Computed values

When NaK5P2 (space group P3m1) is calculated with PBEsol (remark: without LO-TO splitting), the maximum zone-center phonon frequency (no LO-TO splitting) is 193 1/cm.
When Hf2 S4 Sn1 Te2 (space group P3m1) is calculated with r2SCAN+D3(BJ), the crystallographic density D_x is 6.255 g/cm^3, the avg. NN distance r_NN is 2.634 Å, the cell length a is 3.748 Å, the c lattice constant is 18.75 Å and the average distance from the Sn site to its 3 nearest neighbors is 2.601 Å.
When double perovskite LiLa2RuO6 (-1% uniaxial strain along [100]) is calculated with r2SCAN, the magnetization M is 0.30 Bohr magnetons per atom.
When O2 Ti1 (space group P63/mmc) (at 8 GPa) is calculated with PBEsol, the average volume per atom is 22.5 Å^3/atom. In the lab, O2 Ti1 (P42/mnm) at ambient pressure shows a volume of 10.38 Å³/atom (diffraction).
When Co1 Pd1 Ru2 (space group P4/mmm) is calculated with WC (remark: doubtful: it includes the strain energy of another functional's geometry), the ΔH_f is 0.20 eV/atom.
We ran r2SCAN-L on Mo1 Ru5 (space group Cmmm) and found that its average DOS within approximately ±0.2 eV of the Fermi level is 1.134 states/eV per atom.
When Cu6 Fe2 Ge1 S8 (space group P-4m2) is calculated with PBEsol (remark: not the ground state), the magnetization M is 0.29 Bohr magnetons per atom.
When Mo2 Nb4 Ta3 (space group P-3m1) (at 6 GPa) is calculated with HSEsol+SOC, the average volume per atom is 16.4 Å^3/atom.
We ran PET-OMat-S (machine-learned potential) on Fe5 Ga1 Pb2 (space group I4/mmm) and found that its wavenumber of the lowest-lying optical phonon at the Brillouin zone centre (negative if imaginary) is -60.26 1/cm.
When Mo3VSe4Te4 (space group Pm) is calculated with PBEsol (remark: doubtful: it includes the strain energy of another functional's geometry), the ΔH_f is -0.44 eV/atom.
When Al3 Si2 Y2 (space group C2/m) (-3.6% biaxial strain in the (100) plane) is calculated with PBEsol, the calculated bandgap energy is 0.00 eV.
When Cu2AuGaSe4 (space group I-42m) is calculated with r2SCAN, the average DOS within approximately ±0.2 eV of the Fermi level is 0.622 states/eV per atom.
When Cu2 Fe1 Ga1 (space group P4/mmm) is calculated with PBEsol, the crystallographic density D_x is 8.922 g/cm^3, the avg. NN distance r_NN is 2.503 Å, the cell length a is 3.540 Å, the c lattice constant is 3.751 Å and the average distance from the Cu site to its 12 nearest neighbors is 2.554 Å.
We ran MS0 on Al3 Ga2 N3 P2 (space group R3m) and found that its average DOS within approximately ±0.2 eV of the Fermi level is 0.043 states/eV per atom.
We ran GFN1-xTB (tight binding) on BP (space group P63/mmc) (-0.75% biaxial strain in the (0001) plane) and found that its average volume per atom is 16.7 Å^3/atom. Measurements on unstrained BP (F-43m) find a volume of 11.68 Å³/atom (diffraction).
When Cr5 Ru3 (space group Cmmm) is calculated with PBEsol+SOC, the average DOS within approximately ±0.2 eV of the Fermi level is 0.964 states/eV per atom, the largest local magnetic moment (spin contribution) is 0.188 μ_B and the magnitude of the largest atomic orbital magnetic moment is 0.001 μ_B.